At the r2SCAN meta-GGA level, YCu3B2 (P6/mmm) shows a bulk modulus K of 159 GPa.

At the HSE06+D3(BJ) level, LiH$_2$I (P2$_1$/m, No. 11) (-0.75% (001) biaxial strain) shows a calculated bandgap energy of 5.77 eV.

At the r2SCAN meta-GGA level, BaMgAgGa (R3m, No. 160) (+3.6% [0001] uniaxial strain) shows a calculated bandgap energy of 0.00 eV.

According to DFT-LDA, Ca$_2$Zn$_4$AlSn$_3$ (C222, No. 21) has a formation energy from the elements of -0.29 eV per atom.

At the HSE06 hybrid DFT level, Ba2PrRuO6 (I4/mmm) shows a highest spin magnetic moment among all atomic sites of 1.548 μ_B. As measured, Ba2PrRuO6 (P21/c) has an ordered moment of 2.2 μB (powder, for Pr, 7 K, neutron diffraction).

According to DFT-LDA, SiSb (R3m, No. 160) has a bulk modulus K of 38 GPa.

According to HISS, C$_{10}$H$_{24}$Cu$_2$N$_4$O$_8$ (P$\bar{1}$, No. 2) (P = 2 GPa) (remark: not the ground state) has a net magnetization of 0.04 Bohr magnetons per atom.

At the DFT (PBEsol) level, MnTaNb (P3m1, No. 156) (in the unit cell of TiTaNb) shows a DOS within ~0.2 eV of E$_F$ of 0.860 states/eV per atom, an average band velocity magnitude at E$_F$ of 4.043 10⁵ m/s, a Voigt–Reuss–Hill shear modulus of 45.70 GPa, a Hill Young's modulus E$_H$ of 122.1 GPa, a stiffness matrix element C11 of 165.5 GPa and a stiffness matrix element C12 of 90.50 GPa.

According to r2SCAN meta-GGA, Ir$_3$Fe$_3$Cu$_2$ (Cmmm, No. 65) has a DOS within ~0.2 eV of E$_F$ of 0.702 states/eV per atom, a spin polarization near the Fermi level of -9.24 % and a highest spin magnetic moment among all atomic sites of 3.057 μ_B.

At the MACE-MPA-0 (machine-learned potential) level, CaLa$_2$GeO$_6$ (R$\bar{3}$, No. 148) shows a lowest ω$_{opt}$(Γ) (< 0 if imaginary) of 98.94 cm^-1.

At the DFT (PBEsol) level, ordered MgFe$_5$As$_{1.5}$P$_{0.5}$ (C2, No. 5) shows a net magnetization of 1.02 Bohr magnetons per atom.

At the LAK level, MnRh2In (P4/mmm) shows a net magnetization of 1.17 Bohr magnetons per atom.

At the DFT (PBEsol) level, MoTlF$_6$ (Fm$\bar{3}$m, No. 225) shows a net magnetization of 0.12 Bohr magnetons per atom.

At the r2SCAN meta-GGA level, PbOsF$_6$ (R$\bar{3}$, No. 148) shows a highest spin magnetic moment among all atomic sites of 1.207 μ_B.

According to PBEsol+SOC, HfRu$_4$Ge$_3$ (Pmmm, No. 47) has a DOS within ~0.2 eV of E$_F$ of 0.211 states/eV per atom.

At the DFT (PBEsol) level, Ca2C (Fm-3m) shows a bulk modulus K of 57 GPa.

At the MACE-MPA-0 (machine-learned potential) level, ScTa$_2$Ga$_4$ (I4/mmm, No. 139) shows a stiffness matrix element C44 of 49.31 GPa, a Voigt-Reuss-Hill Poisson ratio ν$_{VRH}$ of 0.290, a polycrystalline longitudinal elastic wave velocity v$_l$ of 4.638 km/s, an aggregate shear-wave velocity V$_S$ of 2.521 km/s and an elastic-constant Debye temperature T$_D$ of 324.4 K.

At the r2SCAN meta-GGA level, Mg2Co2Ga3 (C2/m) (+1% biaxial strain in the (001) plane) shows a distance from Ga to its farthest first-shell neighbor of 3.188 Å and a strain component in the direction normal to (001) of -0.930 %.

According to MACE-MPA-0 (machine-learned potential), IrCo$_2$AgAl$_4$ (C2, No. 5) has an aggregate shear-wave velocity V$_S$ of 2.650 km/s and an elastic-constant Debye temperature T$_D$ of 374.1 K.

According to PET-OMAD-S (machine-learned potential), Cu$_2$GeS$_3$ (Imm2, No. 44) (+4.5% (100) biaxial strain) has an energy relative to the unstrained structure of 29.53 meV/atom and an average of the two in-plane principal stresses (tension taken as positive) of 5.762 GPa.

At the rMS-RPBEl level, CuNi2In (I-4m2) (on the lattice of PtNi2In) shows a calculated bandgap energy of 0.00 eV.

According to DFT (PBEsol), Ta$_3$CdN (Cmcm, No. 63) has a formation energy from the elements of -0.44 eV per atom.

According to r2SCAN meta-GGA, Co$_2$Sn$_3$ (R$\bar{3}$c, No. 167) has a formation energy from the elements of 0.14 eV per atom.

According to HSE12s, CaNiF$_6$ (R$\bar{3}$, No. 148) has a calculated minimum direct band gap of 5.014 eV.